First-principles data

vdW-DF2 predicts that trigonal Zr2YN3 [P-3m1] has a cell volume per atom of 13.6 Å3/atom. Experiment gives BiSbO4 (C2/c) a volume of 12.86 Å³/atom (293 K, diffraction). r²SCAN+D3(BJ) predicts that BiSbO4 [I41/a] has a cell volume per atom of 13.5 Å3/atom. In the lab, SiC (R3m) shows a volume of 10.36 Å³/atom (diffraction). LDA predicts that orthorhombic SiC [Amm2] has a cell volume per atom of 10.5 Å3/atom. SCAN gives orthorhombic ordered Sn0.5Si0.5PbO4 [Cmmm] a cell volume per atom of 11.9 Å3/atom. r²SCAN predicts that trigonal Al4Cu2RuIr [P3m1] has a cell volume per atom of 14.4 Å3/atom. MS-B86bl gives rhombohedral AlZnAsS [R3m] (-2.4% biaxial strain parallel to (0001)) a cell volume per atom of 21.0 Å3/atom. r²SCAN+rVV10+SOC predicts that monoclinic SnPbSSe [P2/m] (-1.6% biaxial strain parallel to (010)) has a cell volume per atom of 25.8 Å3/atom. LDA gives monoclinic CaTlNaS2 [C2/m] a cell volume per atom of 24.2 Å3/atom. When unstrained SnBa2O4 (I4/mmm) is measured, the volume is 16.17 Å³/atom (diffraction). rev-vdW-DF2 gives Ruddlesden-Popper SnBa2O4 [I4/mmm] (+0.8% biaxial strain parallel to (001)) a cell volume per atom of 16.7 Å3/atom. vdW-DF3-opt1 gives trigonal PtHf2S4Se2 [P3m1] a cell volume per atom of 21.6 Å3/atom. r²SCAN gives monoclinic Mo3Zr3C4 [C2] a cell volume per atom of 13.4 Å3/atom. LDA predicts that rhombohedral ZrTe2 [R-3m] has a cell volume per atom of 29.2 Å3/atom. As measured, NiSi (Pnma) has a volume of 12.10 Å³/atom (diffraction). HSEsol gives B20 NiSi a cell volume per atom of 10.9 Å3/atom. HSE06 predicts that hexagonal Al3CoSc3Ge2 [P-62m] has a cell volume per atom of 16.7 Å3/atom. PBEsol gives orthorhombic MoWTa [Amm2] a cell volume per atom of 16.1 Å3/atom. r²SCAN gives γ-Ge3N4 [Fd-3m] (-2% uniaxial strain along [001]) a cell volume per atom of 9.8 Å3/atom. PBEsol gives orthorhombic VTl3O4 [Imm2] (ε_[100] = -0.75%, uniaxial) a cell volume per atom of 19.1 Å3/atom. r²SCAN+D3(BJ)-ATM predicts that NaAlP2Se4S2 [P1] has a cell volume per atom of 23.3 Å3/atom. r²SCAN+D3(BJ) gives rhombohedral Al3CuTi2 [R-3m] (+0.75% biaxial strain parallel to (11-20)) a cell volume per atom of 15.0 Å3/atom. HSE06 gives trigonal BiZnBaH [P3m1] a cell volume per atom of 24.8 Å3/atom. vdW-DF2 gives tetragonal InZnRh2 [P4/mmm] a cell volume per atom of 16.7 Å3/atom. MACE-MPA-0 (machine-learned potential) predicts that BaZrSi2O7 [C2] has a cell volume per atom of 14.0 Å3/atom. r²SCAN gives CsRbSn2O3 [R-3m] (at 3 GPa) a cell volume per atom of 22.7 Å3/atom. MACE-MPA-0 (machine-learned potential) gives monoclinic Ga2Ca3As4 [C2/c] a cell volume per atom of 24.9 Å3/atom.